Simulation summary

| compound | space group | case | measured | functional | average volume per atom [Å³ per atom] |
|---|---|---|---|---|---|
| GaN | P63/mmc | - | GaN (P63mc): volume = 11.52 Å³/atom (diffraction) | PET-OMat-S (machine-learned potential) | 10 |
| trigonal Cd₂AsCl | P3m1, trigonal | +1% biaxial strain in the (0001) plane | - | PET-OMat-S (machine-learned potential) | 32 |
| rhombohedral magnesium silicon phosphide (MgSiP₂) | R3̄m, rhombohedral | - | MgSiP2 (I-42d): volume = 20.65 Å³/atom (diffraction) | PBE | 17 |
| B27 titanium monosilicide | - | - | - | PBEsol | 15 |